First-principles data

Al3CoIrNi (space group P3m1) by LDA -> atomic volume 12 Å³/atom
PbSSeSn (space group Pm) by LDA -> atomic volume 25 Å³/atom
C2SiW (space group Cm), +0.5% uniaxial strain along [100] by r²SCAN -> atomic volume 12 Å³/atom
AlGa2InSb4 (space group P-4m2), -1% biaxial strain in the (100) plane by PET-MAD-S 1.6 (machine-learned potential) -> atomic volume 30 Å³/atom
Ti3V2N5 (space group R-3m) by PBEsol -> atomic volume 9 Å³/atom
Pb2S3Se3Sn4 (space group P2/m), +1.6% biaxial strain in the (001) plane by PBEsol -> atomic volume 26 Å³/atom
BN3ScY (space group Imm2) by PBEsol -> atomic volume 12 Å³/atom
B20 RuSi by PBEsol -> atomic volume 13 Å³/atom
MnS2 (space group Pnnm) by PBE -> atomic volume 14 Å³/atom [expt.: MnS2 (Pa-3): volume = 18.76 Å³/atom (diffraction)]
CdHg4S5 (space group I-4m2), +3% uniaxial strain along [110] by PBE -> atomic volume 27 Å³/atom
InN4Sc3 (space group P-43m), +0.5% biaxial strain in the (111) plane by PET-OMat-S+D3(BJ) (machine-learned potential) -> atomic volume 15 Å³/atom
GeSi2Sn (space group R3m), +0.5% uniaxial strain along [0001] by PBEsol -> atomic volume 24 Å³/atom
O2PbZn (space group P4mm), +1.6% uniaxial strain along [110] by vdW-DF-cx (remark: doubtful: it relaxed to a cell whose proportions differ from the given one's by over 8%) -> atomic volume 15 Å³/atom
HgY (space group Fm-3m) by LDA -> atomic volume 27 Å³/atom [expt.: HgY (Pm-3m): volume = 24.96 Å³/atom (diffraction)]
As2Ga3In2P3 (space group Cm), -1.5% biaxial strain in the (100) plane by PET-OMAD-S+D3(BJ) (machine-learned potential) -> atomic volume 22 Å³/atom
B2 NiTi (space group Pm-3m) by PW91 -> atomic volume 14 Å³/atom [expt.: NiTi (P21/m): volume = 13.73 Å³/atom (diffraction)]